Calculations on the zirconium ruthenium cobalt germanide ZrRuCoGe in F-43m with PBEsol yield a bulk modulus of 206 GPa.
As measured, unstrained ZnO (wurtzite, P63mc) has an electron mass of 0.24 m_e. With PBEsol, we obtain for the zinc oxide ZnO ((10-10) biaxial strain, ε = +1.2%) a mean electron mass of 0.13 m_e.
With SevenNet-l3i5+D3(BJ) (machine-learned potential), we obtain for ordered Hf0.75Ti0.25O2 in I-42m an energy of formation of -3.45 eV/atom.
Calculations on intermetallic Ti3Mo2Ru5 in P4/mmm with PBEsol yield an energy of formation of -0.35 eV/atom.
In the lab, unstrained Y6WO12 (R-3) shows a volume of 13.45 Å³/atom (diffraction). Calculations on Y6WO12 in R-3 (-1% uniaxial strain along [0001]) with MACE-MPA-0 (machine-learned potential) yield a volume of 13.9 Å³/atom.
Calculations on KNaSrCaCl6 in R3 (on the lattice of KNaSrCaBr6) with r2SCAN yield a calculated smallest direct gap of 5.653 eV.
With PBEsol, we obtain for LiVPO5 in C2/m a net moment of 0.12 μB/atom.
With DD-r2SCANH, we obtain for TiGeO4 in I4_1/amd a calculated smallest direct gap of 4.723 eV.